{"formula": "rhombohedral GaF3", "xc": "r2SCAN", "mean atomic volume [Å³ per atom]": 11.5, "experiment": "volume 11.77 Å³/atom (293 K, diffraction)"}
{"formula": "AuCsF6", "sg": "R-3, no. 148", "xc": "r2SCAN", "mean atomic volume [Å³ per atom]": 17.9}
{"formula": "Pd6Ca2BH", "sg": "Fm-3m, no. 225", "xc": "r2SCAN", "mean atomic volume [Å³ per atom]": 14.6}
{"formula": "Pd3Sb2Se2", "sg": "P-3m1, no. 164", "xc": "r2SCAN", "mean atomic volume [Å³ per atom]": 20.7}
{"formula": "Rh11Lu4Ba2", "sg": "P-3m1, no. 164", "xc": "PBE", "mean atomic volume [Å³ per atom]": 20.0}
{"formula": "HfNH", "sg": "R-3m, no. 166", "xc": "r²SCAN+rVV10", "mean atomic volume [Å³ per atom]": 10.5}
{"formula": "Ca2AgKCl6", "sg": "Cmcm, no. 63", "xc": "r²SCAN+rVV10", "mean atomic volume [Å³ per atom]": 26.5}
{"formula": "half-Heusler CoVSb", "xc": "r2SCAN", "mean atomic volume [Å³ per atom]": 16.4}
{"formula": "Si2O7B2", "sg": "P-3, no. 147", "xc": "r2SCAN", "mean atomic volume [Å³ per atom]": 12.6}
{"formula": "NiWSi", "sg": "Cmcm, no. 63", "xc": "r2SCAN", "mean atomic volume [Å³ per atom]": 12.1}
{"formula": "Hg2Rh4B3", "sg": "Amm2, no. 38", "case": "without spin polarization", "xc": "r²SCAN+rVV10", "mean atomic volume [Å³ per atom]": 13.1}
{"formula": "CaScGe2", "sg": "P21/m", "xc": "r2SCAN", "mean atomic volume [Å³ per atom]": 21.5}